Calculated properties

monoclinic Ga2Al2S5Se (space group C2)
functional: DFT-HSE06
calculated bandgap energy: 2.08 eV

orthorhombic Cu2MoSe4 (copper molybdenum selenide) (space group Aem2)
functional: DFT (LDA)
remark: doubtful: it includes the strain energy of another functional's geometry
formation energy per atom: 0.01 eV per atom

cubic Nb3In intermetallic (space group Pm-3n)
functional: DFT-PBEsol
average volume per atom: 18.2 A^3/atom
experiment: volume 18.64 Å³/atom (diffraction)

tetragonal W3MoO12 (tungsten molybdenum oxide) (space group I4mm), +1.2% uniaxial strain along [100]
functional: PET-OMAD-S (machine-learned potential)
average volume per atom: 14.0 A^3/atom

cubic Hf3Ru intermetallic (space group Pm-3n)
functional: PBEsol+DMFT
calculated bandgap energy: 0.00 eV

orthorhombic CFN (space group Imm2)
functional: r2SCAN+D4
average volume per atom: 16.0 A^3/atom

LuInCr2O8 (space group P-3m1)
functional: DFT-HSE06
calculated bandgap energy: 2.27 eV

NbCr3C4 (space group Fmm2)
functional: PET-OMat-S (machine-learned potential)
formation energy per atom: -0.03 eV per atom

monoclinic BaSbTe2F (space group C2/m)
functional: HSE06+D3(BJ)
average volume per atom: 29.4 A^3/atom

tetragonal PbAl2ZrO6 (lead aluminum zirconium oxide) (space group P4/mmm)
functional: HSEsol
calculated bandgap energy: 2.95 eV

trigonal GeC (space group P3m1), at 5 GPa
functional: PET-OMat-S (machine-learned potential)
remark: without LO-TO splitting
highest Γ-point phonon frequency: 777 cm^-1

cubic CrIr3 intermetallic (space group Pm-3m), -0.75% uniaxial strain along [111]
functional: OFR2
average volume per atom: 13.5 A^3/atom

orthorhombic GaCaNO (space group Pca21)
functional: DFT-r2SCAN
average volume per atom: 14.0 A^3/atom

tetragonal Ga2CuPSe2 (space group I-4m2)
functional: DFT-r2SCAN
calculated Eg^dir: 0.557 eV

trigonal ZrTi2SnS8 (zirconium titanium tin sulfide) (space group P3m1)
functional: r2SCAN-L
remark: doubtful: it includes the strain energy of another functional's geometry
formation energy per atom: -1.28 eV per atom

rhombohedral W2Zr3C5 (tungsten zirconium carbide) (space group R-3m)
functional: PET-OMat-S (machine-learned potential)
remark: without LO-TO splitting
highest Γ-point phonon frequency: 661 cm^-1

trigonal PdRu7Ge4 (palladium ruthenium germanide) (space group P-3m1)
functional: DFT-PBEsol
formation energy per atom: -0.07 eV per atom

cubic NbScPb2O6
functional: DFT-PBEsol
formation energy per atom: -2.34 eV per atom

Ni2CuAl (space group Pmmn)
functional: DFT-PBEsol
average volume per atom: 11.2 A^3/atom

C9H6FNO3Se (space group P-1)
functional: HSE12s
calculated bandgap energy: 3.89 eV

monoclinic CoCu7 intermetallic (space group P2/m), on the lattice of AgCu7
functional: BEEF-vdW
net magnetic moment μ: 0.17 μ_B/atom

TlGeS3 (space group P-31m)
functional: r2SCAN+D3(BJ)
incompressibility: 32 GPa

rhombohedral MnFeCo4Ga2 intermetallic (space group R-3m), R-3m order with 100% unlike pairs
functional: MACE-MPA-0 (machine-learned potential)
average volume per atom: 11.8 A^3/atom

orthorhombic Y3InS6 (yttrium indium sulfide) (space group Cmc21), -2.25% uniaxial strain along [100]
functional: DFT (LDA)
calculated bandgap energy: 1.72 eV